SrPdSi3 (I4mm): calculated and measured properties

Lattice constant c
- lab: 10.029 Å (X-ray powder diffraction)
- calculated, DFT-r2SCAN: 10 Å
- calculated, DFT-PBEsol: 9.901 Å

Lattice constant a
- lab: 4.296 Å (X-ray powder diffraction)
- calculated, DFT-r2SCAN: 4.312 Å
- calculated, DFT-PBEsol: 4.286 Å

Debye temperature
- lab: 359 K (polycrystal, calorimetric, low-temperature heat capacity)
- calculated, DFT-r2SCAN: 383.7 K
- calculated, DFT-PBEsol: 384.2 K
- calculated, DFT-HSE06: 388.2 K
- calculated, PET-OMAD-S (machine-learned potential): 366.7 K